{"compound": "Zn2Ge", "space_group": "Fm-3m", "method": "LDA", "bulk modulus [GPa]": 78}
{"compound": "tetragonal Sr2ZrSnO6", "space_group": "I4/m", "method": "SevenNet-0 (machine-learned potential)", "volume [Å³/atom]": 14}
{"compound": "tetragonal WCrCN", "space_group": "I-4m2", "system": "external pressure of 6 GPa", "method": "PBE", "magnetic moment [μB/atom]": 0.5}
{"compound": "monoclinic InGaNAs", "space_group": "Pm", "system": "+1% (001) biaxial strain", "method": "PBE", "longest distance from In to its first shell of neighbours [Å]": 2.517, "strain normal to the (001) plane [%]": -0.563}
{"compound": "L12 Ni3Ge", "space_group": "Pm-3m", "system": "on the lattice of Ni3Si", "method": "PBE", "mean distance to the nearest neighbour [Å]": 2.479, "mean distance from the Ge site to its 12 nearest neighbours [Å]": 2.479}
{"compound": "rhombohedral Bi2FeAlO6", "space_group": "R-3", "method": "PBEsol", "calculated band gap [eV]": 0.7}
{"compound": "tetragonal Ba2ScNbO6", "space_group": "P4/mmm", "method": "r2SCAN", "lattice constant a [Å]": 4.116, "lattice constant c [Å]": 8.305, "density [g/cm³]": 6.002, "mean distance to the nearest neighbour [Å]": 2.173, "shortest distance from Nb to its first shell of neighbours [Å]": 1.939, "longest distance from Nb to its first shell of neighbours [Å]": 2.058}
{"compound": "trigonal CoPt2Ni", "space_group": "P3m1", "system": "+1.5% (0001) biaxial strain", "method": "PBEsol", "density of states within about 0.2 eV of the Fermi level [states/eV per atom]": 1.178, "mean Fermi velocity [10⁵ m/s]": 3.068, "spin polarisation near the Fermi level [%]": -64.68, "largest spin moment on one atom [μB]": 1.942, "energy relative to the unstrained cell [meV/atom]": 8.015, "mean in-plane stress, positive in tension [GPa]": 6.273}
{"compound": "cubic Cr3Si", "space_group": "Pm-3n", "method": "optB88-vdW", "density of states within about 0.2 eV of the Fermi level [states/eV per atom]": 0.715}
{"compound": "wurtzite AlN", "space_group": "P6_3mc", "system": "under +1.5% shear between [0001] and [1-100]", "method": "MEAM (force field)", "energy relative to the unstrained cell [meV/atom]": 0.506, "shear stress [GPa]": 1.036}
{"compound": "trigonal In4Ga4SSe7", "space_group": "P3m1", "method": "revPBE+D3(BJ)", "hole mass (harmonic mean over directions) [m_e]": 0.441}
{"compound": "Mg4I5Br3", "system": "sheet", "method": "PBE", "lattice constant a [Å]": 8.181, "lattice constant b [Å]": 14.11, "mean distance to the nearest neighbour [Å]": 2.810, "height between the outermost atoms [Å]": 3.471, "shortest distance from Mg to its first shell of neighbours [Å]": 2.716, "longest distance from Mg to its first shell of neighbours [Å]": 2.938}
{"compound": "cubic AuAg2In", "space_group": "Fm-3m", "system": "external pressure of 6 GPa", "method": "PBE", "density of states within about 0.2 eV of the Fermi level [states/eV per atom]": 0.264, "mean Fermi velocity [10⁵ m/s]": 13.45}
{"compound": "cubic SiSn", "space_group": "Pm-3m", "method": "LAK", "remark": "doubtful: it includes the strain energy of another functional's geometry", "energy relative to the P2/c structure [meV/atom]": 321.0}
{"compound": "trigonal Ga3P2Sb", "space_group": "P3m1", "method": "PBEsol", "bulk modulus [GPa]": 69}
{"compound": "ZrN", "space_group": "P63/mmc", "method": "PBEsol", "lattice constant a [Å]": 3.158, "lattice constant c [Å]": 5.429, "density [g/cm³]": 7.455, "mean distance to the nearest neighbour [Å]": 2.273, "experiment": "ZrN (Fm-3m): density 7.32 g/cm³ (theoretical density)"}
{"compound": "monoclinic Sc3YB2N6", "space_group": "Cm", "system": "-3% (100) biaxial strain", "method": "LDA", "electron effective mass [m_e]": 1.06}
{"compound": "L10 CoPt", "method": "EAM (force field)", "shear modulus (Hill average) [GPa]": 66.73, "Young's modulus (Hill average) [GPa]": 183.0, "elastic constant C11 [GPa]": 346.4, "elastic constant C12 [GPa]": 165.9, "elastic constant C13 [GPa]": 212.0, "elastic constant C33 [GPa]": 261.9, "experiment": "CoPt (phase not stated): Young's modulus 196.13 GPa (tempered after quenching, partly ordered)"}
{"compound": "monoclinic BeHg3Zn2S6", "space_group": "Cm", "method": "PET-MAD-S 1.6+D3(BJ) (machine-learned potential)", "formation energy [eV/atom]": -0.6}
{"compound": "monoclinic RuPd2NiSi8", "space_group": "Cm", "method": "PET-OMat-S (machine-learned potential)", "volume [Å³/atom]": 15}
{"compound": "orthorhombic MnFePtPd", "space_group": "Cmmm", "method": "WC", "density of states within about 0.2 eV of the Fermi level [states/eV per atom]": 0.989, "spin polarisation near the Fermi level [%]": -38.48, "largest spin moment on one atom [μB]": 3.482}
{"compound": "tetragonal PbSi2Ge3", "space_group": "I-4m2", "method": "MACE-MPA-0 (machine-learned potential)", "elastic constant C44 [GPa]": 24.06}
{"compound": "orthorhombic Ti2NbCo9", "space_group": "Cmmm", "system": "uniaxially strained by +1.2% along [100]", "method": "PBEsol", "volume [Å³/atom]": 11}
{"compound": "trigonal FeNiO2", "space_group": "P3m1", "system": "-2.4% (0001) biaxial strain", "method": "PBE", "strain normal to the (0001) plane [%]": 3.499}
{"compound": "In3Ga2AlSb6", "space_group": "P3m1", "method": "PBE", "volume [Å³/atom]": 34}
{"compound": "orthorhombic Mg3B2O6", "space_group": "Pnnm", "system": "+0.75% (010) biaxial strain", "method": "PBEsol", "lattice constant a [Å]": 4.536, "lattice constant b [Å]": 5.355, "lattice constant c [Å]": 8.489, "density [g/cm³]": 3.068, "mean distance to the nearest neighbour [Å]": 1.575, "shortest distance from Mg to its first shell of neighbours [Å]": 2.055, "experiment": "Mg3B2O6 (Pnnm): a = 4.497, b = 5.398, c = 8.416 Å (diffraction, on the paper's own axes); unstrained Mg3B2O6 (kotoite, Pnnm): density 3.04 g/cm³"}
{"compound": "CrGaS2Br2", "system": "two-dimensional structure", "method": "HSE06", "magnetic moment [μB/atom]": 0.5}
{"compound": "hexagonal close-packed Ni", "method": "PBEsol", "magnetic moment [μB/atom]": 0.7, "experiment": "Ni (fcc, Fm-3m): saturation moment per atom 0.61 μB (0 K)"}
{"compound": "hexagonal LaSi2", "space_group": "P6/mmm", "method": "PBEsol", "volume [Å³/atom]": 21}
{"compound": "Sr2ZnP2", "space_group": "Ibam", "method": "PBE", "lattice constant a [Å]": 6.514, "lattice constant b [Å]": 12.53, "lattice constant c [Å]": 6.229, "density [g/cm³]": 3.954, "mean distance to the nearest neighbour [Å]": 2.737}
{"compound": "hexagonal ScTaN2", "space_group": "P6_3/mmc", "system": "under +2.25% shear between [11-20] and [0001]", "method": "PBEsol", "density of states within about 0.2 eV of the Fermi level [states/eV per atom]": 0.018, "energy relative to the unstrained cell [meV/atom]": 3.511, "shear stress [GPa]": 4.673}
{"compound": "TiPt2NiSi4", "space_group": "Pm", "system": "+2.4% biaxial strain in the (010) plane", "method": "PBE", "density of states within about 0.2 eV of the Fermi level [states/eV per atom]": 0.641, "energy relative to the unstrained cell [meV/atom]": 8.489, "mean in-plane stress, positive in tension [GPa]": 3.274}